Crystal & Space group & System & Method & Remark & Result & experiment \\
\hline
MgV$_2$O$_4$ & I4$_1$/a & double counting: following, bands: r2scan, kelvin: 600, wavelength: 633 & r2SCAN+DMFT at 600 K with no U on the anions & as a metal, which may be false & energy gap of the paramagnetic state in the DFT+DMFT calculation of optical properties 0.0 eV & - \\
(10-16)-oriented Ti$_4$GeB$_4$N surface & P6$_3$/mmc & - & r2SCAN meta-GGA & - & E$_{vac}$ − E$_F$ 3.97 eV & - \\
Rb$_7$Na$_3$Er$_4$(IO$_3$)F$_{21}$ & R3 & - & r2SCAN+rVV10 & 4f moments left out & total magnetic moment per atom 0.00 Bohr magnetons per atom & - \\
Ruddlesden-Popper SrLa2Al2O7 & I4/mmm & - & HSE06 hybrid DFT & - & total magnetic moment per atom 0.00 Bohr magnetons per atom & - \\
RhAsSe & Pca2$_1$ & - & HSE06 hybrid DFT & - & calculated direct band gap 2.02 eV & - \\
(01-11)-oriented W$_2$Re$_6$B surface & P-3m1 & - & r2SCAN meta-GGA & - & E$_{vac}$ − E$_F$ 4.82 eV & - \\
HfBi & P2$_1$3 & - & r2SCAN meta-GGA & - & calculated band gap 0.00 eV & - \\
scandium monocarbide (ScC) & C2/c & - & r2SCAN meta-GGA & - & volume per atom 12.7 A^3/atom & - \\
Zn3In2As2Se2S & Imm2 & - & DD-r2SCANH with spin-orbit coupling & - & offset of the lowest direct gap above the band gap computed with DD-r²SCANH 0.02 eV & - \\
Cu3ZnS8 & R-3 & - & r2SCAN meta-GGA & - & formation energy -0.26 eV per atom & - \\
Cd8ZrTi7O24 & R3 & - & r2SCANh & without LO-TO splitting & top zone-centre optical mode 804 cm-1 & - \\
(110)-oriented Zr$_2$MoN$_2$ surface & I4/mmm & - & DFT (PBEsol) & - & E$_{vac}$ − E$_F$ 2.94 eV & - \\
ScPtAl2 & Cmcm & - & r2SCAN with the coupling to phonons & - & γ (r2SCAN) 4.79 mJ/(mol K²) & - \\
Sr$_3$LaGe$_4$O$_{12}$ & Im-3m & - & r2SCAN+rVV10 & - & photon-energy span of the optically clear window above the lowest-lying plasmon mode 3.57 eV; width of the photon-energy range with indefinite permittivity 0.00 eV; C*$_{ab}$ 21; L* value 17; a* -3; CIELAB yellow-blue coordinate b* -21 & - \\
Sr$_2$CuSi & R3m & - & r2SCAN meta-GGA & - & r2SCAN resistivity of a square wire of width 8 nm at 300 K, including any spin-orbit correction 37.3 μΩ cm; r2SCAN Drude scattering time τ of electrons at 300 K, including any SOC correction 14.8 fs; phonon-limited resistivity at 77 K from the Ziman formula (r2SCAN, including any spin-orbit correction) 5.83 μΩ cm; plasma frequency (r2SCAN, with any SOC correction) 3.00 eV; temperature coefficient of the phonon-limited resistivity at 300 K 0.365 % per K; maximum-to-minimum directional resistivity ratio from r2SCAN with any spin-orbit coupling correction 31.92 & - \\
KNaRuOsO$_6$ & R-3 & - & r2SCAN+rVV10 & - & bulk modulus K 113 GPa & - \\
In2SiO5 & Pnnm & - & HSE06 hybrid DFT & - & calculated band gap 3.88 eV & - \\
V$_{11}$ReSi$_4$ & P-42m & - & r2SCAN meta-GGA & - & bulk modulus K 218 GPa & - \\
K$_2$In$_2$BiSb & P4/nmm & - & DFT (PBEsol) & - & shear modulus 5 GPa; Young's modulus E 15 GPa & - \\
LiScSn$_3$O$_8$ & P6$_3$mc & - & HSE06 hybrid DFT & - & calculated band gap 4.47 eV & - \\
beryllium orthosilicate (Be$_2$SiO$_4$) & I-42d & temperature: 300 & r2SCAN meta-GGA & - & maximum directional lattice thermal conductivity at 300 K from the Boltzmann transport equation with r2SCAN 85.62 W/m·K; r2SCAN-BTE orientationally averaged lattice thermal conductivity at 300 K in the isotopically pure limit 86.26 W/m·K; τ$_{4ph}$⁻¹/τ$_{tot}$⁻¹ for heat-carrying modes (r2SCAN-BTE, T = 300 K) 1.9 %; r2SCAN BTE mean free path Λ$_{50}$ at 50% thermal conductivity accumulation at 300 K 124.7 nm; a-axis lattice thermal conductivity at 300 K (r2SCAN, phonon BTE) 85.62 W/m·K; lattice thermal conductivity along the b axis at 300 K (BTE, r2SCAN) 85.62 W/m·K & - \\
Zr$_2$TaBeB$_5$ & P3m1 & - & r2SCAN meta-GGA & - & formation energy -0.90 eV per atom & - \\
C14 Laves phase TmRe$_2$ & - & - & r2SCAN meta-GGA & - & formation energy -0.33 eV per atom & - \\
AgTaO3 & R-3 & - & HSE06 hybrid DFT & - & volume per atom 13.8 A^3/atom & AgTaO3 (R3c): volume 12.10 Å³/atom (diffraction) \\
LiIn$_4$Se$_5$ & I4/m & - & r2SCAN meta-GGA & - & signed distance to the hull of all other phases (positive above) 102 meV atom⁻¹; N(E$_F$) 0.28 per eV per atom & - \\
(109)-oriented Ca$_8$FeGe surface & P4/nmm & - & r2SCAN meta-GGA & - & surface formation energy 0.59 J m-2 & - \\
pyrochlore yttrium digermanate & Fd-3m & - & HSE06 hybrid DFT & - & lattice contribution to the a-axis thermal conductivity at 300 K (HSE06 + BTE) 6.33 W/m·K; lattice contribution to the thermal conductivity along b at 300 K (Boltzmann transport, HSE06 hybrid functional) 6.33 W/m·K; HSE06 κ$_{ph}$(300 K) along the crystallographic c axis from the Peierls–Boltzmann equation 6.33 W/m·K; Λ at κ$_{cum}$/κ$_L$ = 0.5 (HSE06 phonon BTE, 300 K) 41.0 nm; isotropic average of κ$_l$ at 300 K in the absence of isotopic disorder (HSE06 Boltzmann transport calculation) 6.35 W/m·K; Γ$_{4ph}$/Γ$_{total}$ of heat-carrying modes (300 K, BTE, HSE06) 13.0 % & - \\
Hf$_2$Zr$_3$Ir$_3$ & P6$_3$/mcm & - & DFT (PBEsol) & - & volume per atom 18.7 A^3/atom & - \\
SiSeS & Pna2$_1$ & - & HSE06+D3 & - & calculated direct band gap 3.49 eV; theoretical density 3.10 g/cc; signed distance to the hull of all other phases (positive above) 19 meV atom⁻¹ & SiSeS (phase not stated): density 2.63 g/cm³ (orthorhombic, shock-synthesised) \\
InCl & Cmcm & - & r2SCAN meta-GGA & - & bulk modulus K 15 GPa & - \\
ordered In$_{0.5}$Al$_{0.5}$F$_2$ & Ima2 & - & PBE0 & - & volume per atom 14.2 A^3/atom & - \\
Hg(NH$_2$)Br & Pmma & - & rev-vdW-DF2 & - & volume per atom 16.7 A^3/atom & - \\